Calculated properties

Formula & Space group & Functional & Remark & Result & experiment \\
\hline
bismuthyl iodate & Pca2₁, #29 & vdW-DF-cx & - & lattice constant a 5.615 Å; lattice constant b 11.001 Å; lattice constant c 5.694 Å & a = 5.658, b = 11.039, c = 5.748 Å (296 K, diffraction, on the paper's own axes) \\
bcc elemental iron & - & revTPSS & - & net moment 2.14 μB per atom & saturation moment per atom = 2.2 μB (bcc) \\
B2 ScRh & Pm3̄m, #221 & r²SCAN & - & energy of formation -1.08 eV per atom & formation enthalpy = -189 kJ/mol, or -0.9794 eV/atom (powder, direct synthesis calorimetry) \\
gillespite I (BaFeSi₄O₁₀) & - & BEEF-vdW & - & spin moment of Fe 3.38 μB & - \\
titanium(III) oxide chloride & Pmmn, #59 & optB86b-vdW & - & energy of formation -2.53 eV per atom & formation enthalpy = -184.2 kcal/mol (298 K) \\
KSb & P2₁/c, #14 & r²SCAN+rVV10 & - & volume 37.5 Å³ per atom & volume = 37.39 Å³/atom (diffraction) \\
Ga₂Sn₂S₅ & Pna2₁, #33 & r²SCANh & - & calculated least direct gap 2.54 eV & - \\
trieuropium tetrasulfide & I4̄3d, #220 & PBE & - & energy of formation -1.95 eV per atom & - \\
NaInO2 & R-3m & vdW-DF3-opt2 & - & volume 12.5 Å³ per atom & - \\
Nb₂CAs MAX phase & - & BEEF-vdW & the same as without the splitting, since it is a metal in BEEF-vdW & highest phonon at Γ with LO-TO splitting 597 cm⁻¹ & - \\
Tl₂Hg₃Te₄ & C2/c, #15 & HSE06 & - & energy of formation -0.29 eV per atom & - \\
Zr5Pb3 & P63/mcm & MS2 & - & energy of formation -0.41 eV per atom & formation enthalpy = -404.8 kJ/mol (high-temperature direct synthesis calorimetry) \\